DFT results

compound & symmetry & case & functional & remark & result & experimental value \\
\hline
KAg3Se2 & C2/m & - & PBEsol & - & volume 23.1 Å³/atom & volume 23.98 Å³/atom (diffraction) \\
CuCrS2 & R3m & +3% biaxial strain in the (0001) plane & LDA & without LO-TO splitting & top optical phonon 410 cm-1 & - \\
rutile TiO$_{2}$ & P4$_{2}$/mnm & - & rigid-ion Morse (force field) & - & volume 10.5 Å³/atom & volume 10.40 Å³/atom (diffraction) \\
BaMgTe$_{2}$O$_{7}$ & Ama2 & +3% [100] uniaxial strain, lateral dimensions fixed & PBEsol & - & calculated band gap 1.94 eV & - \\
Cu & - & -1.5% (110) biaxial strain & GFN1-xTB (tight binding) & - & energy relative to the unstrained cell 0.753 meV/atom; mean in-plane stress, positive in tension -0.899 GPa & - \\
B-Ta$_{2}$O$_{5}$ & - & - & r2SCAN & - & volume 12.0 Å³/atom & Ta2O5 (Pmmm): volume 12.73 Å³/atom (diffraction) \\
beta-HgS & F-43m & - & r²SCAN0 & - & calculated band gap 1.17 eV & HgS (F-43m): optical gap 0.54 eV (film, absorption edge from transmission and reflection) \\
gamma′-Fe$_{3}$NiN & - & - & PBEsol & - & elastic constant C44 61.18 GPa; largest spin moment on one atom 2.247 μB; Poisson's ratio (Hill average) 0.293; longitudinal speed of sound in a polycrystal 5.720 km/s; transverse speed of sound in a polycrystal 3.095 km/s; elastic Debye temperature 473.2 K & - \\
demicheleite-(Cl) (BiSCl) & - & -1.5% (001) biaxial strain & PBE+D3(BJ) & - & lattice constant a 7.662 Å; lattice constant b 3.927 Å; lattice constant c 10.02 Å; density 6.088 g/cm³; mean distance to the nearest neighbour 2.737 Å; shortest distance from S to its first shell of neighbours 2.641 Å & BiSCl (Pnma): a = 7.751, b = 3.995, c = 9.992 Å (diffraction, on the paper's own axes); unstrained BiSCl (Pnma): density 6.04 g/cm³ (298 K, X-ray) \\
CaIn2Al2 & Imm2 & - & PBE+D3 & - & volume 24.5 Å³/atom & - \\
ZrSiO4 & Cmmm & - & LDA & - & calculated band gap 1.36 eV & ZrSiO4 (phase not stated): band gap 6.5 eV \\
bcc Fe & - & - & LDA & - & density of states within about 0.2 eV of the Fermi level 1.030 states/eV per atom; mean Fermi velocity 3.927 10⁵ m/s; spin polarisation near the Fermi level 43.44 %; largest spin moment on one atom 2.132 μB; shear modulus (Hill average) 117.3 GPa; Young's modulus (Hill average) 305.7 GPa & ordered moment 2.2 μB (for Fe, neutron scattering), shear modulus 81 GPa (industrial pure iron), Young's modulus 197 GPa (298 K) \\